Calculated properties

| Formula | Symmetry | Functional | Bulk modulus [GPa] | experimental value |
|---|---|---|---|---|
| orthorhombic PbSn3O8 | Cmmm, #65 | SevenNet-0 (machine-learned potential) | 151 | - |
| ScNi6C2TeS | Pm | PET-OMat-S (machine-learned potential) | 66 | - |
| cubic Nb6PtAu | Pm-3, #200 | GGA-PBEsol | 216 | - |
| trigonal GaAlAsSb | P3m1, #156 | MACE-MPA-0 (machine-learned potential) | 58 | - |
| CsCl-type CoFe | - | PET-OMat-S (machine-learned potential) | 179 | bulk modulus = 188 GPa (300 K) |
| LuTaO4 | C2/m | SevenNet-0 (machine-learned potential) | 151 | - |
| rhombohedral LiCo3Fe3Si2Ge2 | R3m, #160 | PET-OMat-S (machine-learned potential) | 158 | - |
| Li2NbBiO6 | R-3 | MACE-MPA-0+D3(BJ) (machine-learned potential) | 127 | - |
| orthorhombic SnGeO4 | Pmmm, #47 | GGA-PBEsol | 204 | - |
| monoclinic CdHgZnTe3 | Cm, #8 | GGA-PBE | 37 | - |
| rock-salt GeC | Fm-3m | RPBE | 175 | - |
| WSiC2 | P63mc | GGA-PBE | 220 | - |